Calculated properties

compound & symmetry & system & theory & remark & volume [Å³ per atom] & expt. \\
\hline
CdCuAgGeS$_{4}$ & I$\bar{4}$ & - & vdW-DF2 & - & 24.5 & - \\
AlGa$_{6}$Sb$_{7}$ & R3m & - & r2SCAN & - & 28.9 & - \\
In$_{3}$Pd$_{2}$ & P$\bar{3}$m1 & -2.4% uniaxial strain along [0001] & PBEsol & - & 19.5 & - \\
Ru$_{5}$TaSi$_{4}$ & P4/mmm & +1.5% biaxial strain in the (110) plane & LDA & - & 13.0 & - \\
BaBi2ZrO6 & R-3 & - & PBEsol & - & 17.2 & - \\
YLaSe$_{3}$ & Pnma & - & PET-OMat-S+D3(BJ) (machine-learned potential) & - & 27.5 & - \\
TiZr$_{2}$Mg$_{3}$N$_{6}$ & C2/m & - & PET-OMAD-S (machine-learned potential) & - & 10.8 & - \\
Cd$_{5}$ZnO$_{6}$ & R32 & - & HSE06 & - & 14.9 & - \\
Na2MgPbSe4 & I-4 & at 1 GPa & optB86b-vdW & doubtful: it relaxed to a cell whose proportions differ from the given one's by over 8% & 27.8 & - \\
Zn$_{3}$MgSe$_{2}$STe & Pm & - & LDA & - & 23.1 & - \\
LiNa$_{3}$Cl$_{4}$ & Imm2 & - & HSE06 & - & 25.6 & - \\
Ag$_{2}$ZnMg & Fm$\bar{3}$m & - & WC & - & 16.3 & volume 16.78 Å³/atom (diffraction) \\
PbGe$_{3}$O$_{8}$ & R$\bar{3}$ & - & r2SCAN & - & 9.6 & - \\
Y$_{2}$B$_{2}$O$_{4}$SeS & Cm & - & PBEsol & - & 18.6 & - \\
PbCuRhTi & F$\bar{4}$3m & - & LDA & - & 15.4 & - \\
AuRb$_{4}$I$_{2}$Cl & P2/m & - & SevenNet-l3i5+D3(BJ) (machine-learned potential) & - & 43.6 & - \\
ZnCoBa$_{2}$N & P4/mmm & - & r2SCAN & - & 23.7 & - \\
BaMgZnGa2 & F222 & - & HISS & - & 24.0 & - \\
AuHfCl$_{6}$ & P$\bar{1}$ & - & LDA & - & 22.8 & - \\
NiNbTi$_{2}$ & Cmmm & - & MACE-MPA-0 (machine-learned potential) & - & 15.6 & - \\
TiNi6Cd & P4/mmm & - & r2SCAN & - & 12.0 & - \\
BiNbO4 & Cmc21 & +0.75% uniaxial strain along [010] & HISS & - & 13.8 & unstrained BiNbO4 (P-1): volume 13.55 Å³/atom (diffraction) \\
InPd & Pm$\bar{3}$m & +0.75% uniaxial strain along [111] & MACE-MPA-0 (machine-learned potential) & - & 17.9 & - \\
TiHfSe$_{4}$ & P2/m & at 4 GPa & optB88-vdW & - & 21.7 & - \\
NaO & C2/m & - & LDA & - & 12.9 & NaO (P-62m): volume 12.48 Å³/atom (diffraction) \\
Pt$_{3}$V$_{2}$ & I4/mmm & - & AM05 & - & 13.9 & - \\
Ga$_{2}$InMn$_{2}$ & Cmmm & - & PBEsol & not the ground state & 15.2 & - \\
B1 VC & - & - & HISS & - & 8.5 & volume 9.14 Å³/atom (diffraction) \\
GeSe & I4/mmm & at 2 GPa & optB88-vdW & - & 23.3 & GeSe (Pnma) at ambient pressure: volume 22.91 Å³/atom (diffraction) \\
MgSiS$_{3}$ & R$\bar{3}$ & - & PBEsol & - & 17.6 & - \\
Ti$_{2}$SO$_{2}$ & C2 & - & HSE06 & - & 13.0 & - \\
PtIrW$_{2}$ & Pmm2 & - & r2SCAN & - & 15.0 & - \\